Simulation summary

| Compound | Symmetry | System | measured | Method | Calculated band-gap energy [eV] |
|---|---|---|---|---|---|
| InLi2La | Fm-3m | under 1 GPa | - | DFT (r2SCAN) | 0.00 |
| BiSbTe3 | Pmc2_1 | biaxial ε∥ = +1.6%, (001) plane | - | HSE06@PBE | 0.75 |
| Hg3CdSe4 | P-43m | biaxial ε∥ = -1.5%, (001) plane | - | DFT (r2SCAN) | 0.00 |
| Mo2Se3Te | P3m1 | +1.6% (0001) biaxial strain, out-of-plane dimension fixed | Mo2Se3Te (alloy, P63/mmc): optical gap = 1.42 eV (1 layer, photoluminescence peak) | DFT (LDA) | 0.51 |
| M'-yttrium tantalate | - | - | optical gap = 5.1 eV (at an unstated temperature, from absorption and luminescence, on a powder) | PBE0 | 6.44 |
| wurtzite aluminum phosphide | P6_3mc | +2% uniaxial strain parallel to [1-100] | unstrained AlP (F-43m): band gap = 2.45 eV (300 K, indirect absorption edge) | GW (G₀W₀@PBE) | 2.55 |
| HZO (HfZrO4) | P-4m2 | - | - | DFT (r2SCAN) | 4.84 |
| Hf3SnO8 | Cmmm | - | - | AM05 | 2.65 |